{"formula": "Si7C", "sg": "Pmm2", "xc": "WC", "volume [Å3/atom]": 17.2}
{"formula": "Fr3HBrCl", "sg": "C2/m", "xc": "r2SCAN", "volume [Å3/atom]": 44.3}
{"formula": "AgSc2AsSe2", "sg": "#119", "xc": "HSE06", "volume [Å3/atom]": 28.0}
{"formula": "3R-NbS2", "sg": "#160", "case": "biaxially strained by -1% in the (0001) plane", "xc": "optB88-vdW", "volume [Å3/atom]": 19.5}
{"formula": "Cu2HgSnSTe3", "sg": "#8", "xc": "PBEsol", "volume [Å3/atom]": 27.1}
{"formula": "CrB4", "sg": "#71", "case": "uniaxial [100] strain of -0.8%", "xc": "HSE06", "volume [Å3/atom]": 7.2, "observed": "unstrained CrB4 (Immm): volume 7.48 Å³/atom (293 K, diffraction)"}
{"formula": "ScCu5", "sg": "P6/mmm", "xc": "WC", "volume [Å3/atom]": 13.7}
{"formula": "La2Ag2ZnHgGa4", "sg": "C222", "xc": "GAM", "volume [Å3/atom]": 22.3}
{"formula": "MgMoRh2", "sg": "#65", "xc": "SOGGA", "volume [Å3/atom]": 14.4}
{"formula": "ZrRhNiCu", "sg": "Pmmm", "case": "+3% uniaxial strain along [001]", "xc": "r2SCAN", "volume [Å3/atom]": 14.2}
{"formula": "Mn2OsSi", "sg": "#47", "xc": "PBEsol", "remark": "doubtful", "volume [Å3/atom]": 11.9}
{"formula": "Zn2GeO4", "sg": "#65", "xc": "rigid-ion Morse (force field)", "volume [Å3/atom]": 10.4, "observed": "Zn2GeO4 (R-3): volume 13.41 Å³/atom (diffraction)"}
{"formula": "KRb2VO4", "sg": "I-42m", "case": "at 2.5 GPa", "xc": "PBEsol", "volume [Å3/atom]": 18.8}
{"formula": "B2PSb", "sg": "R3m", "xc": "r2SCAN", "volume [Å3/atom]": 14.8}
{"formula": "ordered Hf0.5Zr2.5N", "sg": "#5", "xc": "r2SCAN", "volume [Å3/atom]": 18.2}
{"formula": "Sn2As2Te5", "sg": "#8", "xc": "PBEsol", "volume [Å3/atom]": 29.7}